First-principles data

| Crystal | Space group | experimental value | Method | Result |
|---|---|---|---|---|
| rhombohedral P4ScY3 | R-3m | - | r²SCAN, harmonic | lowest optical phonon at Γ (negative if imaginary) by r2SCAN 94 cm⁻¹; highest phonon at Γ without the LO shift by r2SCAN 340 cm⁻¹; lowest phonon among the waves that double the cell (negative if imaginary) by r2SCAN 50 cm⁻¹; most imaginary phonon (negative, or 0 if there is none) by r2SCAN 0 cm⁻¹; top of the phonon spectrum by r2SCAN 340 cm⁻¹; mean phonon frequency by r2SCAN 213 cm⁻¹ |
| MnP-type NiSi | Pnma | NiSi (Pnma): highest zone-centre phonon 398 cm⁻¹ (film, Raman scattering at room temperature) | r²SCAN, harmonic | lowest optical phonon at Γ (negative if imaginary) by r2SCAN 159 cm⁻¹; highest phonon at Γ without the LO shift by r2SCAN 413 cm⁻¹; lowest phonon among the waves that double the cell (negative if imaginary) by r2SCAN 112 cm⁻¹; most imaginary phonon (negative, or 0 if there is none) by r2SCAN 0 cm⁻¹; top of the phonon spectrum by r2SCAN 413 cm⁻¹; mean phonon frequency by r2SCAN 264 cm⁻¹ |
| triclinic B4ClIO8Pr2 | P1 | - | r²SCAN+rVV10, harmonic | lowest optical phonon at Γ (negative if imaginary) by r2SCAN 27 cm⁻¹; highest phonon at Γ without the LO shift by r2SCAN 1468 cm⁻¹; lowest phonon among the waves that double the cell (negative if imaginary) by r2SCAN 13 cm⁻¹; most imaginary phonon (negative, or 0 if there is none) by r2SCAN 0 cm⁻¹; top of the phonon spectrum by r2SCAN 1551 cm⁻¹; mean phonon frequency by r2SCAN 525 cm⁻¹ |
| tetragonal H7SrTa2 | I4_1md | - | r²SCAN, harmonic | lowest optical phonon at Γ (negative if imaginary) by r2SCAN 73 cm⁻¹; highest phonon at Γ without the LO shift by r2SCAN 1726 cm⁻¹; lowest phonon among the waves that double the cell (negative if imaginary) by r2SCAN -85 cm⁻¹; top of the phonon spectrum by r2SCAN 1727 cm⁻¹ |
| trigonal BaLa2SnTe2 | P-3m1 | - | r²SCAN, harmonic | lowest optical phonon at Γ (negative if imaginary) by r2SCAN 59 cm⁻¹; highest phonon at Γ without the LO shift by r2SCAN 146 cm⁻¹; lowest phonon among the waves that double the cell (negative if imaginary) by r2SCAN 31 cm⁻¹; most imaginary phonon (negative, or 0 if there is none) by r2SCAN 0 cm⁻¹; top of the phonon spectrum by r2SCAN 150 cm⁻¹; mean phonon frequency by r2SCAN 91 cm⁻¹ |
| pyrochlore Ca2O7Sb2 | - | - | r²SCAN, harmonic | lowest optical phonon at Γ (negative if imaginary) by r2SCAN 140 cm⁻¹; highest phonon at Γ without the LO shift by r2SCAN 811 cm⁻¹; lowest phonon among the waves that double the cell (negative if imaginary) by r2SCAN 93 cm⁻¹; most imaginary phonon (negative, or 0 if there is none) by r2SCAN 0 cm⁻¹; top of the phonon spectrum by r2SCAN 830 cm⁻¹; mean phonon frequency by r2SCAN 373 cm⁻¹ |
| orthorhombic B4GaMo2Ta | Pmmm | - | r²SCAN, harmonic | lowest optical phonon at Γ (negative if imaginary) by r2SCAN 129 cm⁻¹; highest phonon at Γ without the LO shift by r2SCAN 787 cm⁻¹; lowest phonon among the waves that double the cell (negative if imaginary) by r2SCAN 43 cm⁻¹; most imaginary phonon (negative, or 0 if there is none) by r2SCAN 0 cm⁻¹; top of the phonon spectrum by r2SCAN 800 cm⁻¹; mean phonon frequency by r2SCAN 399 cm⁻¹ |
| cubic F3La | Pm-3n | - | r²SCAN, harmonic | lowest optical phonon at Γ (negative if imaginary) by r2SCAN 132 cm⁻¹; highest phonon at Γ without the LO shift by r2SCAN 538 cm⁻¹; lowest phonon among the waves that double the cell (negative if imaginary) by r2SCAN 71 cm⁻¹; most imaginary phonon (negative, or 0 if there is none) by r2SCAN 0 cm⁻¹; top of the phonon spectrum by r2SCAN 538 cm⁻¹; mean phonon frequency by r2SCAN 231 cm⁻¹ |